compound & symmetry & system & functional & cell volume per atom [Å³ per atom] & measured \\
\hline
Ga$_{5}$In$_{2}$P$_{3}$As$_{4}$ & No. 160 & at 3 GPa & GGA-PBEsol & 22.2 & - \\
TaTi$_{5}$ & No. 38 & - & EAM (force field) & 17.8 & - \\
ordered Al$_{0.5}$Ga$_{0.5}$Te & No. 8 & - & rVV10 & 31.9 & - \\
Ba2CaCu2Tl2O8 & I4/mmm & at 12 GPa & GGA-PBEsol & 13.1 & Ba2CaCu2Tl2O8 (I4/mmm) at ambient pressure: volume = 14.52 Å³/atom (diffraction) \\